Calculated properties

* orthorhombic FeNiB2 [Amm2, orthorhombic]: DFT-PBEsol mass density 7.240 g/cm³, average distance from each atom to its closest neighbor 1.952 Å, lattice parameter a 2.990 Å, b 2.868 Å, c-axis lattice parameter 7.283 Å, avg. NN distance at the Ni site (7 neighbors) 2.124 Å
* triclinic C10H34N4Rb2O22P4 [P-1, triclinic]: r2SCAN+D3(BJ) mass density 1.994 g/cm³, average distance from each atom to its closest neighbor 1.160 Å, lattice parameter a 6.684 Å, c-axis lattice parameter 15.69 Å, avg. NN distance at the Rb site (5 neighbors) 2.845 Å
* KTaN2 [Fd-3m]: DFT-HSE06 mass density 4.780 g/cm³, average distance from each atom to its closest neighbor 2.350 Å, lattice parameter a 8.834 Å, avg. NN distance at the Ta site (4 neighbors) 1.913 Å
* monoclinic TaNbWS6 [Cm, monoclinic]: r2SCAN+D3(BJ) mass density 6.206 g/cm³, average distance from each atom to its closest neighbor 2.417 Å, lattice parameter a 12.24 Å, b 3.347 Å, c-axis lattice parameter 9.759 Å, interaxial angle β in the conventional cell 119.5 degrees
* tetragonal niobium(II) oxide [P4/nmm, tetragonal]: DFT-r2SCAN mass density 7.779 g/cm³, average distance from each atom to its closest neighbor 2.172 Å, lattice parameter a 2.861 Å, c-axis lattice parameter 5.682 Å, avg. NN distance at the Nb site (6 neighbors) 2.330 Å; vs experimental value: NbO (Pm-3m): density 7.3 g/cm³ (X-ray)
* tetragonal MnMoS4Cl [P4/nmm, tetragonal]: rVV10 mass density 2.989 g/cm³, average distance from each atom to its closest neighbor 2.219 Å, lattice parameter a 8.030 Å, c-axis lattice parameter 5.420 Å, avg. NN distance at the Mn site (5 neighbors) 2.351 Å
* orthorhombic V2ZrPd4Ge2Si2 [Immm, orthorhombic]: DFT-PBEsol mass density 8.252 g/cm³, average distance from each atom to its closest neighbor 2.494 Å, lattice parameter a 3.720 Å, b 6.948 Å, c-axis lattice parameter 12.77 Å, avg. NN distance at the V site (13 neighbors) 2.828 Å
* cubic silicon(IV) bromide [I-43m, cubic]: HSE06+D3 mass density 2.659 g/cm³, average distance from each atom to its closest neighbor 2.189 Å, shortest Si–X distance (X in the first shell) 2.189 Å, longest center-to-vertex distance in the Si coordination polyhedron 2.189 Å; vs experimental value: SiBr4 (phase not stated): density 3.292 g/cm³ (202 K)
* InGa6As5P2 [Imm2]: DFT-r2SCAN mass density 5.040 g/cm³, average distance from each atom to its closest neighbor 2.442 Å, lattice parameter a 4.004 Å, b 4.011 Å, c-axis lattice parameter 39.79 Å, avg. NN distance at the P site (4 neighbors) 2.431 Å
* orthorhombic Ta3Mn2Ni [Cmmm, orthorhombic]: DFT-r2SCAN mass density 13.86 g/cm³, average distance from each atom to its closest neighbor 2.633 Å, lattice parameter a 4.320 Å, b 12.89 Å, c-axis lattice parameter 3.062 Å, avg. NN distance at the Mn site (14 neighbors) 2.817 Å
* Ti4PtS10 [C2/m]: r2SCAN+rVV10 mass density 4.058 g/cm³, average distance from each atom to its closest neighbor 2.410 Å, lattice parameter a 29.27 Å, b 3.448 Å, c-axis lattice parameter 5.736 Å, interaxial angle β in the conventional cell 90.57 degrees
* monoclinic dysprosium pyrosilicate [C2/m, monoclinic]: DFT-PBEsol mass density 5.716 g/cm³, average distance from each atom to its closest neighbor 1.746 Å, lattice parameter a 6.881 Å, b 8.967 Å, c-axis lattice parameter 4.742 Å, interaxial angle β in the conventional cell 101.7 degrees; vs experimental value: Dy2Si2O7 (type E (orthorhombic)): density 5.75 g/cm³ (powder, 293 K, pycnometer)
* trigonal VW3S3Se5 [P3m1, trigonal]: r2SCAN+D3(BJ) mass density 7.784 g/cm³, average distance from each atom to its closest neighbor 2.466 Å, lattice parameter a 3.251 Å, c-axis lattice parameter 25.49 Å, avg. NN distance at the V site (6 neighbors) 2.467 Å
* orthorhombic TaNbAl6 [Amm2, orthorhombic]: DFT-r2SCAN mass density 5.762 g/cm³, average distance from each atom to its closest neighbor 2.708 Å, lattice parameter a 8.541 Å, b 5.423 Å, c-axis lattice parameter 16.27 Å
* rhombohedral NbMoS2Se2 [R3m, rhombohedral]: r2SCAN+D3(BJ) mass density 5.795 g/cm³, average distance from each atom to its closest neighbor 2.478 Å, lattice parameter a 3.318 Å, c-axis lattice parameter 37.06 Å, avg. NN distance at the Nb site (6 neighbors) 2.516 Å
* L21 MnRu2Sb: DFT-PBEsol mass density 10.76 g/cm³, average distance from each atom to its closest neighbor 2.668 Å, lattice parameter a 6.161 Å, avg. NN distance at the Ru site (12 neighbors) 2.805 Å; vs experimental value: a = 6.2 Å (L2_1)
* trigonal Zr3NbAl2N2 [P3m1, trigonal]: DFT-r2SCAN mass density 5.900 g/cm³, average distance from each atom to its closest neighbor 2.409 Å, lattice parameter a 3.189 Å, c-axis lattice parameter 14.33 Å, avg. NN distance at the Zr site (3 neighbors) 2.253 Å
* AlB3N4 [Amm2]: DFT-HSE06 mass density 3.314 g/cm³, average distance from each atom to its closest neighbor 1.578 Å, lattice parameter a 2.661 Å, b 6.470 Å, c-axis lattice parameter 6.720 Å, avg. NN distance at the B site (4 neighbors) 1.607 Å
* trigonal FeNi2 [P-3m1, trigonal]: DFT-PBEsol mass density 9.030 g/cm³, average distance from each atom to its closest neighbor 2.463 Å, lattice parameter a 2.463 Å, c-axis lattice parameter 6.062 Å, avg. NN distance at the Fe site (12 neighbors) 2.464 Å; vs experimental value: FeNi2 (awaruite, Pm-3m): density 8.1 g/cm³ (natural mineral, specific gravity, minor Co, S and SiO2)
* tetragonal Zn3Pb2S4Se [I-4m2, tetragonal]: DFT-r2SCAN mass density 5.391 g/cm³, average distance from each atom to its closest neighbor 2.509 Å, lattice parameter a 3.991 Å, c-axis lattice parameter 31.63 Å, avg. NN distance at the Pb site (4 neighbors) 2.863 Å
* trigonal Pb5MgSe3Te3 [P3m1, trigonal]: DFT-HSE06 mass density 7.673 g/cm³, average distance from each atom to its closest neighbor 3.083 Å, lattice parameter a 4.395 Å, c-axis lattice parameter 21.73 Å, avg. NN distance at the Mg site (6 neighbors) 2.892 Å
* tetragonal LaAg6Si2 [P4/mmm, tetragonal]: DFT-r2SCAN mass density 8.296 g/cm³, average distance from each atom to its closest neighbor 2.678 Å, lattice parameter a 4.303 Å, c-axis lattice parameter 9.105 Å, avg. NN distance at the La site (16 neighbors) 3.327 Å
* inverse Heusler Fe2CoGe, -1% biaxial strain in the (110) plane: DFT-PBEsol mass density 9.152 g/cm³, average distance from each atom to its closest neighbor 2.414 Å, shortest Co–X distance (X in the first shell) 2.413 Å, longest center-to-vertex distance in the Co coordination polyhedron 2.445 Å, out-of-plane strain ε_⊥ for the (110) orientation 0.806 %
* triclinic Ge3H10Cl2N2O4 [P-1, triclinic]: rVV10 mass density 2.476 g/cm³, average distance from each atom to its closest neighbor 1.474 Å, lattice parameter a 6.783 Å, b 7.627 Å, c-axis lattice parameter 10.22 Å, average distance from the Ge site to its first coordination shell 1.528 Å
* tetragonal HgCd4S5 [I-4, tetragonal]: DFT-HSE06 mass density 5.247 g/cm³, average distance from each atom to its closest neighbor 2.551 Å, lattice parameter a 9.327 Å, c-axis lattice parameter 5.897 Å, avg. NN distance at the Cd site (4 neighbors) 2.551 Å; vs experimental value: HgCd4S5 (phase not stated): density 5.492 g/cm³ (orthorhombic, X-ray density from lattice parameters)
* dolomite-type CdMgC2O6 [R-3, rhombohedral]: DFT-r2SCAN mass density 4.140 g/cm³, average distance from each atom to its closest neighbor 1.468 Å, lattice parameter a 4.787 Å, c-axis lattice parameter 15.57 Å, avg. NN distance at the Mg site (6 neighbors) 2.082 Å; vs experimental value: a = 4.782, c = 15.697 Å (powder XRD)
* orthorhombic Li2TaNbO6 [Imm2, orthorhombic]: DFT-HSE06 mass density 5.184 g/cm³, average distance from each atom to its closest neighbor 1.883 Å, lattice parameter a 5.498 Å, b 7.723 Å, c-axis lattice parameter 5.789 Å, avg. NN distance at the Li site (12 neighbors) 2.732 Å
* AuCu3-type PuAl3, +3% biaxial strain in the (001) plane: DFT-PBEsol mass density 6.957 g/cm³, average distance from each atom to its closest neighbor 2.993 Å, shortest Al–X distance (X in the first shell) 2.993 Å, longest center-to-vertex distance in the Al coordination polyhedron 3.064 Å, out-of-plane strain ε_⊥ for the (001) orientation -1.837 %; vs experimental value: unstrained PuAl3 (cubic, Pm-3m): density 6.862 g/cm³ (form stable above 1483 K, X-ray density)
* UCo4Al [F-43m]: DFT-PBEsol mass density 10.99 g/cm³, average distance from each atom to its closest neighbor 2.486 Å, lattice parameter a 6.714 Å, avg. NN distance at the Co site (6 neighbors) 2.374 Å
* rhombohedral Co3Ni3In2 [R3m, rhombohedral]: DFT-r2SCAN mass density 9.229 g/cm³, average distance from each atom to its closest neighbor 2.542 Å, lattice parameter a 4.190 Å, c-axis lattice parameter 20.68 Å, avg. NN distance at the In site (8 neighbors) 2.573 Å
* tetragonal CrCu2 [I4/mmm, tetragonal]: DFT-r2SCAN (remark: not the ground state; doubtful) mass density 8.713 g/cm³, average distance from each atom to its closest neighbor 2.406 Å, lattice parameter a 2.406 Å, c-axis lattice parameter 11.80 Å, avg. NN distance at the Cr site (12 neighbors) 2.541 Å
* cubic TaAg3 [Fm-3m, cubic]: DFT-r2SCAN mass density 12.28 g/cm³, average distance from each atom to its closest neighbor 2.809 Å, lattice parameter a 6.486 Å, avg. NN distance at the Ag site (12 neighbors) 2.954 Å